Formula  Space group  Case  Method  Remark  Result  observed
Ni2AuCu3  P4/mmm  -  DFT (LDA)  doubtful: the average over energy may be far from the value at the Fermi level itself, and can even change the other way  density of states within about 0.2 eV of the Fermi energy 0.685 states/eV per atom  -
beta-molybdenum digermanide  -  uniaxial [100] strain of -3.6%  DFT-PBEsol  -  density of states within about 0.2 eV of the Fermi energy 0.281 states/eV per atom; mean carrier speed at the Fermi energy 4.230 10⁵ m/s; strain energy Es 17.94 meV per atom; σ (uniaxial, tension positive) -10.79 GPa  -
RbAlIn2I6  #146  -  DFT-PBEsol  -  hole eff. mass (directional harmonic avg.) 0.912 m0; C11 16.76 GPa; C12 15.66 GPa; C13 11.09 GPa; C33 12.68 GPa  -
Y2SiMoO8  #82  -  DFT-HSE06  -  volume per atom 11.6 Å³ per atom  -
Ag2HgGeS3Se  #8  -  DFT-HSE06  -  formation energy from the elements -0.31 eV per atom  -
lithium auride  #129  (4,4) superlattice  DFT-PBEsol  -  volume per atom 17.1 Å³ per atom  -
Pd3Pt3Ag2  C2/m  -  PET-MAD-S 1.6 (machine-learned potential)  -  transverse elastic wave velocity in the polycrystal 1.860 km s⁻¹; θD from the mean sound velocity 250.0 K  -
ordered SrCaMgSb0.5As0.5P  #8  -  DFT-PBEsol  -  formation energy from the elements -1.04 eV per atom  -
CrGaNbVO8  #8  -  DFT-PBEsol  -  volume per atom 11.9 Å³ per atom  -
Pt7Au  Fm-3m  -  WC  -  density of states within about 0.2 eV of the Fermi energy 1.450 states/eV per atom  -
FeIr7  Fm-3m  at 5 GPa  AM05  not the ground state  volume per atom 13.5 Å³ per atom  -
magnesium telluride  #216  -  AFQMC  -  volume per atom 33.4 Å³ per atom  MgTe (P63mc): volume = 32.42 Å³/atom (diffraction)
ZrAg4  I4/m  -  MS0  -  volume per atom 17.7 Å³ per atom  -
Au3Cu2Ag  #12  -  DFT-r2SCAN  -  bulk modulus 144 GPa  -
V4GaGe  #123  (001) in-plane biaxial strain of +2%  DFT-r2SCAN  -  unit cell dimension a 3.216 Å; c-axis lattice parameter 8.078 Å; mass density 6.880 g/cc; ⟨dNN⟩ 2.612 Å; shortest V–neighbor distance in the first coordination shell 2.595 Å; longest V bond length in the first coordination shell 3.216 Å  -
NaCl-type gallium telluride  -  -  PET-MAD-S 1.6 (machine-learned potential)  -  volume per atom 25.2 Å³ per atom  GaTe (C2/m): volume = 29.94 Å³/atom (diffraction)
RbVF6  #166  -  DFT-r2SCAN  doubtful  CBM effective mass 6.98 m0  -
Y2Ni2CSi2  C2/m  at 1.5 GPa  rMS-RPBEl  -  density of states within about 0.2 eV of the Fermi energy 0.608 states/eV per atom  -
ScTaO4  I41md  -  r2SCAN+D3(BJ)  -  CBM effective mass 0.94 m0  -
CuSiBiS  #160  -  DFT-r2SCAN  -  formation energy from the elements -0.10 eV per atom  -
ordered Sn0.5Ge0.25Si0.25  #156  -  DFT-r2SCAN  -  volume per atom 28.0 Å³ per atom  -
Mg2CoZn2Cu  C2/m  -  DFT-HSE06  -  lowest zone-center optical phonon frequency (negative if imaginary) 92.06 1/cm  -
In4Al2PSb5  P3m1  -3% biaxial strain in the (0001) plane  r2SCAN+SOC  -  volume per atom 30.2 Å³ per atom  -
Ta2Ni2Ga  #65  -  DFT (LDA)  -  density of states within about 0.2 eV of the Fermi energy 0.642 states/eV per atom  -
ordered SnS0.5Se0.5  #8  -  DFT-r2SCAN  doubtful: the cell's symmetry or starting geometry may have kept it from a lower structure  volume per atom 26.3 Å³ per atom  -
Mg2Hg2Se3S  Pm  -  MN15-L  doubtful  hole eff. mass (directional harmonic avg.) 0.600 m0  -
BaPbIn2N2  #74  -  DFT-r2SCAN  -  density of states within about 0.4 eV of the Fermi energy 0.273 states/eV per atom  -
Ga6N5As  P31m  -  DFT-PBEsol  -  hole eff. mass (directional harmonic avg.) 0.338 m0; Voigt–Reuss–Hill shear modulus 86.55 GPa; E_VRH 218.9 GPa; C11 277.4 GPa; C12 102.5 GPa  -
KCd2InTeSe3  #8  -  DFT-r2SCAN  -  volume per atom 32.6 Å³ per atom  -
zinc-blende GaAs  F-43m  -1% biaxial strain in the (110) plane  SevenNet-0+D3(BJ) (machine-learned potential)  -  volume per atom 22.6 Å³ per atom  unstrained GaAs (F-43m): volume = 22.59 Å³/atom (diffraction)
SrRuGa  #129  -  DFT-HSE06  -  calculated Eg 0.00 eV  -
Sc2SiGeTe6  R3  -  r2SCAN+D3(BJ)  -  hole eff. mass (directional harmonic avg.) 0.311 m0  -